Crystal & Symmetry & Case & Method & Remark & Maximum spin magnetic moment on a single atom [Bohr magnetons] & experiment \\
\hline
manganese mercury sulfide (Mn₂HgS₃) & Imm2 & - & revPBE & - & 4.531 & - \\
Mg2CoO4 & Fd-3m & - & PBE & - & 3.039 & - \\
cubic CrK₂F₆ & - & - & PBE & - & 1.991 & - \\
CrOCl & Pmmn & sheet, 2 layers & LDA (VWN) & - & 2.607 & - \\
intermetallic RuCo₂ & P3̄m1 & (0001)-oriented surface, 12.2 Å film & PBEsol & not the ground state & 1.485 & - \\
strontium titanium manganese oxide (Sr₂TiMnO₆) & P4/mmm & - & WC & not the ground state & 2.544 & - \\
nickel gallium sulfide (NiGa₂S₄) & P3̄m1 & 2D slab, 2 layers & PBE+D2 & not the ground state & 0.244 & - \\
spinel Cr₂CdS₄ & Fd3̄m & - & PBE & - & 2.721 & ordered moment 3 μB (normal cubic spinel, single crystal, for Cr, 2 K, SQUID magnetometry) \\
intermetallic MoFePt₂Sn₂ & R3m & - & PBE & - & 3.186 & - \\
europium gallium aluminum arsenide (EuGaAl₂As) & P3m1 & - & PBEsol & - & 6.665 & - \\
magnesium zinc oxide (MgZnO₂) & P6̄m2 & nitrogen on the oxygen site (next to 3 Mg and 2 Zn), 25% N & r2SCAN & doubtful & 0.424 & - \\
lithium nickel oxide (LiNiO₂) & C2/m & (100)-oriented surface, 9.5 Å film & PBEsol & - & 0.709 & - \\
Ge₃Si & C2/m & manganese on the silicon site, 1 in 12 & PBE & - & 3.201 & - \\
M'-TaYO₄ & P2/c & neutral missing yttrium atom, 24-atom cell & PBE & - & 0.428 & - \\
VSeTe & P3̄m1 & 2D slab, 1 layer & PBE+D3(BJ) & - & 0.906 & - \\
sodium iron oxide (NaFeO₂) & C2/m & - & PBEsol & - & 3.874 & NaFeO2 (β, Pna21): ordered moment 4.2 μB (for Fe, 290 K) \\
intermetallic CoFe & R3̄m & (112̄0)-oriented surface, 6.2 Å film & PBEsol & - & 2.879 & - \\
manganese aluminum oxide (MnAlO₃) & P1̄ & - & LDA & - & 3.428 & - \\
weberite-type GaNiNa₂F₇ & - & - & HSE06 & not the ground state & 1.754 & - \\
hexagonal SnNi₃ & - & neutral nickel-on-tin antisite, 24-atom cell & PBEsol & - & 0.499 & - \\
vanadium niobium oxide (VNbO₄) & Imm2 & - & r2SCAN & - & 1.276 & - \\
chromium iron oxide (CrFeO₃) & R32 & - & PBE & - & 3.689 & - \\
CoC₂N₂S₂ & C2/m & 2D slab, 1 layer & PBE & - & 0.800 & - \\
titanium gallium chloride (TiGaCl₆) & R3 & - & HSE06 & - & 0.806 & - \\